[EAM (force field)] fluorite-type Al2Cu: V/N = 15 A^3/atom; vs expt.: Al2Cu (I4/mcm): volume = 14.96 Å³/atom (diffraction)